DFT results

| formula | symmetry | case | expt. | theory | remark | result |
|---|---|---|---|---|---|---|
| zincochromite (ZnCr₂O₄) | - | - | - | PBE+U | of the electrons alone, at long wavelengths | refractive index 2.27; birefringence 0.000 |
| rock-salt NaF | Fm-3m | - | band gap 11.6 eV (NaCl structure) | MS2 | - | computed least direct gap 6.74 eV |
| AlB2-type MgB₂ | #191 | - | shear modulus 115.3 GPa (ceramic, resonant ultrasound spectroscopy), Young's modulus 273.5 GPa (ceramic, resonant ultrasound spectroscopy), Poisson's ratio 0.183 (ceramic, resonant ultrasound spectroscopy) | revPBE+D3 | - | isotropic shear modulus 136 GPa; isotropic Young's modulus 317 GPa; isotropic Poisson's ratio 0.166; elastic constant C11 456 GPa; elastic constant C12 57.5 GPa; elastic constant C13 39.8 GPa |
| rutile FeF₂ | - | - | formation enthalpy -744 kJ/mol, or -2.57 eV/atom | BEEF-vdW, with its ensemble's spread | - | formation energy -2.12 eV/atom |
| 2H-MoSe₂ | - | using the r2SCAN-rVV10 relaxed structure | band gap 1.1 eV (indirect) | G0W0 from r2SCAN | - | computed band gap 1.28 eV |
| KAg2SbS3 | P-1 | - | - | MS2 | - | lattice constant a 6.726 Å; lattice constant b 9.423 Å; lattice constant c 10.948 Å; cell angle α 91.10 degrees; cell angle β 93.21 degrees; cell angle γ 90.64 degrees |
| Bi4Si3O12 | I-43d | - | - | rev-vdW-DF2 | - | elastic constant C33 143 GPa; elastic constant C44 49.4 GPa; elastic constant C66 49.4 GPa |
| KY(TeO3)2 | Pnma | - | - | B3LYP | - | computed band gap 5.00 eV |
| AuBe5-type ZrNi₅ | - | - | formation enthalpy -209.9 kJ/mol, or -0.3625 eV/atom (powder, calorimetry) | DFT-PBEsol | - | formation energy -0.34 eV/atom |
| Cr₃C₂ | #62 | - | cohesive energy 5.59 eV per atom (from measured formation heat and elemental cohesive energies) | DFT-r2SCAN | - | cohesive energy 5.13 eV per atom |
| TiAu₂ | #139 | - | a = 3.43 Å | optB86b-vdW | - | lattice constant a 3.435 Å; lattice constant c 8.543 Å |
| Ti3GeC2 | P63/mmc | - | bulk modulus 169 GPa (sound velocities) | BLYP | - | bulk modulus 157 GPa |
| K₃GdF₆ | #14 | - | - | DFT-r2SCAN | - | formation energy -3.53 eV/atom |
| chalcopyrite AgAlS₂ | #122 | - | band gap 3.13 eV (single crystal, room-temperature gap) | HSE06+D3 | - | computed band gap 3.29 eV |
| Sm₄GaSbS₉ | #41 | - | band gap 2.23 eV (orthorhombic) | r2SCAN0 | 4f levels left out | computed least direct gap 4.06 eV |
| Bi2O2Se | I4/mmm | - | formation enthalpy -0.907 eV per atom (give or take 0.035, at 298 K, from decomposition pressures) | MS2 | - | formation energy -0.99 eV/atom |
| Re₄Si₇ | #8 | - | - | r2SCAN0 | - | volume 13.4 Å³/atom |
| Heusler Ni₂VSn | - | - | volume 13.74 Å³/atom (diffraction) | MS2 | - | volume 13.3 Å³/atom |
| spinel MnFe₂O₄ | #227 | - | a = 8.474 Å (spinel, synthetic) | DFT-r2SCAN | - | lattice constant a 8.459 Å |
| c-In₂O₃ | - | based on the r2SCAN crystal structure | band gap 2.95 eV (ceramic, diffuse reflectance) | r2SCAN with independent particles and HSE06's gap, where absorption reaches 1 per μm | - | computed optical gap 3.35 eV |
| Eu₃In₂P₄ | #58 | - | - | DFT-r2SCAN | - | net magnetic moment 2.33 μB/atom |
| HgF | I4/mmm | - | formation enthalpy -485.34 kJ/mol for Hg2F2 (298 K) | MS2 | - | formation energy -1.13 eV/atom |
| Zr₂Ga | #140 | - | volume 20.39 Å³/atom (diffraction) | MACE-MPA-0 (a learned potential that was trained on PBE), at its own relaxed structure and not DFT's | - | volume 20.3 Å³/atom |
| CsCl-type TlBr | - | using the r2SCAN-rVV10 relaxed structure | electronic permittivity 5.4 (square of refractive index) | DFT-PBEsol | on the structure from r²SCAN+rVV10 | electronic permittivity 6.44 |
| LuCd4O(BO3)3 | Cm | - | - | MS2 | - | lattice constant a 7.909 Å; lattice constant b 15.682 Å; lattice constant c 3.442 Å; cell angle β 99.71 degrees |
| wurtzite GaN | P63mc | - | volume 11.52 Å³/atom (diffraction) | vdW-DF2 | - | volume 12.5 Å³/atom |
| SrB₆ | #221 | - | formation enthalpy -50.4 kcal/mol (298 K) | revTPSS | - | formation energy -0.47 eV/atom |
| skutterudite RhSb₃ | - | - | volume 24.59 Å³/atom (diffraction) | DFT-PBEsol | - | volume 24.7 Å³/atom |
| OsGe₂ | #12 | - | - | RPBE | - | formation energy -0.04 eV/atom |
| CePO₄ | #14 | - | - | vdW-DF3-opt2 | - | net magnetic moment 0.17 μB/atom |
| C14 CaMg₂ | - | - | a = 6.22, c = 10.1 Å (MgZn2 type (C14)) | DFT-PBEsol | - | lattice constant a 6.185 Å; lattice constant c 10.000 Å |
| MoF5 | C2/m | - | a = 9.472, b = 14.12, c = 5.086 Å (single crystal, 100 K, single-crystal XRD, on the paper's own axes) | r2SCAN+U+rVV10 | - | lattice constant a 9.359 Å; lattice constant b 14.082 Å; lattice constant c 4.917 Å; cell angle β 98.99 degrees |